Computed values

Task: estimate the DFT-LDA result for the (11-20) surface of Mg2CdZnO4 in P3m1 (8.2 Å film).
Answer: avg. NN distance r_NN 1.932 Å, z_max − z_min of the slab's atomic positions 7.192 Å and minimum atomic pair distance r_min 1.831 Å

Q: What does HSE06 hybrid DFT give for the (11-20) surface of Cd2Zn3S3Se2 in R3m (8.0 Å film)?
A: The calculated lowest direct bandgap is 3.083 eV.

Task: estimate the PBE+D3(BJ) result for a sheet of ordered W0.5Mo0.5S2 in Pm, no. 6 (number of layers: 1).
Answer: cleaving energy 0.5 J/m²

Q: What does DFT (PBE) give for P incorporated on the C sublattice (site 3 of 3) in Ti8C5 in R-3m, no. 166 (5% P doping)?
A: The unit cell dimension a is 6.162 Å, the c-axis lattice parameter is 15.10 Å, the average bond length at the dopant site (6 nearest neighbors) is 2.323 Å and the relative change in volume per atom is 2.443 %.

Task: estimate the DFT (PBEsol) result for the (11-20) surface of Al2NP in R3m (6.9 Å film).
Answer: CBM depth below vacuum 3.9 eV

Q: What does DFT (PBE) give for a (11-20)-oriented surface of ordered CdS0.5Te0.5 in P3m1, no. 156 (8.7 Å slab)?
A: The calculated band gap E_g is 1.6 eV.

Q: What does HSE06@PBE give for HfSn2SSe5 in Cm?
A: The calculated band gap E_g is 0.8 eV.

Task: estimate the DFT (PBEsol) result for Cd incorporated on the Al sublattice (next to 9 Al and 5 Ru) in Ru2Al3 in I4/mmm, no. 139 (on 1 of 27 sublattice sites).
Answer: substitution energy E_sub 2.3 eV

Task: estimate the r2SCAN meta-GGA result for a sheet of beta-TeO2 in Pbca (1 layer).
Answer: valence band maximum below the vacuum level 6.2 eV

Q: What does DFT (PBEsol) give for Si2GeC in P3m1, no. 156?
A: The average volume per atom is 15 Å³/atom.

Task: estimate the PBE+D3(BJ) result for a (11-20)-oriented surface of ordered Cd0.5Zn0.5S in R3m, no. 160 (8.0 Å slab).
Answer: calculated lowest direct bandgap 2.197 eV

Task: estimate the optB86b-vdW result for CoCuInSb in Pmn21, no. 31.
Answer: mean density of states in a window of roughly ±0.4 eV centred on E_F 0.621 states/eV per atom

Task: estimate the DFT (PBEsol) result for Sc2AlAs3 in Immm, no. 71 (remark: doubtful: it includes the strain energy of another functional's geometry).
Answer: E_form -0.9 eV per atom

Q: What does DFT (PBE) give for Fe incorporated on the Mo sublattice in TaMo in Cmmm, no. 65 (25% Fe doping)?
A: The mean density of states in a window of roughly ±0.4 eV centred on E_F is 0.793 states/eV per atom, the spin polarization around the Fermi energy is 12.39 % and the net spin magnetization integrated over the cell is 1.002 μB.

Q: What does DFT (PBEsol) give for a neutral missing Al atom (site 3 of 5) in ordered AlP0.6As0.4 in R3m, no. 160 (calculated in a cell of 30 atoms) (remark: doubtful: the moment doesn't fit the electron count, so bands are partly filled on this k-mesh)?
A: The calculated maximum bandgap in the neighbourhood of the Fermi energy is 0.602 eV and the calculated occupied-unoccupied gap is 0.000 eV.

Q: What does PET-OMat-S (machine-learned potential) give for a neutral missing O atom in ZnO in F-43m, no. 216 (32-atom supercell, Zn-rich conditions)?
A: The E_form is 0.8 eV.

Task: estimate the PBE+D3(BJ) result for the (11-20) surface of wurtzite GaAs in P63mc (6.1 Å film) (remark: doubtful: it includes the strain energy of another functional's geometry).
Answer: E_surf 0.8 J/m²
Experimentally, GaAs (F-43m) has a surface energy of 0.76 J/m² (single crystal, (110) face, double cantilever beam).

Q: What does DFT-LDA give for a (11-20)-oriented surface of ordered Mg0.25Zn0.75O in P3m1, no. 156 (8.0 Å slab)?
A: The avg. NN distance r_NN is 1.901 Å, the z_max − z_min of the slab's atomic positions is 6.452 Å and the minimum atomic pair distance r_min is 1.839 Å.

Q: What does PET-OMat-S (machine-learned potential) give for a neutral Ru vacancy (site 2 of 2) in OsRu3B8 in Amm2 (36-atom cell, from the pure elements)?
A: The E_form is 3.7 eV.

Task: estimate the HSE06@PBE result for the (100) surface of InGa2PAs2 in Imm2 (6.1 Å film).
Answer: CBM depth below vacuum 4.5 eV

Q: What does DFT (PBEsol) give for a (11-20)-oriented surface of ordered Mg0.5Zn0.5S0.5Se0.5 in P3m1, no. 156 (4.0 Å slab)?
A: The E_surf is 0.4 J/m².

Task: estimate the WC result for CuAu-I Ga0.5Al0.5As.
Answer: calculated band gap E_g 0.7 eV

Task: estimate the revPBE result for a (001)-oriented surface of Co in Fm-3m, no. 225 (5.3 Å slab).
Answer: WF 4.1 eV
In the lab, Co (fcc, Fm-3m) shows a work function of 5 eV.

Q: What does DFT (PBE) give for a (100)-oriented surface of ordered Hf0.6Ti0.4N in C2/m, no. 12 (9.1 Å slab)?
A: The mean density of states in a window of roughly ±0.2 eV centred on E_F is 0.466 states/eV per atom.

Task: estimate the revPBE result for Ni2CuSn in Ama2, no. 40.
Answer: mean density of states in a window of roughly ±0.2 eV centred on E_F 0.581 states/eV per atom

Q: What does DFT-LDA give for MgScIn5HfO12 in C2, no. 5 (remark: doubtful: it includes the strain energy of another functional's geometry)?
A: The formation energy referenced to the C2 phases of MgSc6HfO12 and MgIn6HfO12 is -3.043 meV per atom.

Q: What does HSEsol give for a (11-20)-oriented surface of In2AlAs3 in P3m1, no. 156 (8.5 Å slab)?
A: The calculated lowest direct bandgap is 1.688 eV.

Q: What does DFT (PBE) give for a neutral missing Mg atom (next to 1 Al, 1 Bi and 10 Mg) in Mg14AlBi in P-6m2, no. 187 (calculated in a cell of 32 atoms)?
A: The average nearest-neighbor outward relaxation at the defect site is -0.036 Å and the largest displacement of a host atom is 0.159 Å.

Q: What does HSE06 hybrid DFT give for a neutral Sn vacancy in Rb2SnBr3Cl3 in Fmm2 (36-atom cell)?
A: The calculated maximum bandgap in the neighbourhood of the Fermi energy is 2.295 eV and the calculated occupied-unoccupied gap is 2.295 eV.
In the lab, undoped Rb2SnBr3Cl3 (alloy, Fm-3m) shows an optical gap of 3.14 eV (diffuse reflectance).

Task: estimate the PET-OMAD-S (machine-learned potential) result for a neutral Ge vacancy (next to 2 Ge and 2 Sn) in SnGe3 in P-4m2 (32-atom cell, Ge-rich).
Answer: E_form 1.5 eV

Task: estimate the MACE-MPA-0 (machine-learned potential) result for HfSn2GeO8 in P2/m, no. 10.
Answer: bulk modulus B_0 187 GPa

Q: What does HSE06 hybrid DFT give for a (010)-oriented surface of ordered MgS0.6Se0.4 in Cm, no. 8 (4.1 Å slab)?
A: The calculated lowest direct bandgap is 4.340 eV.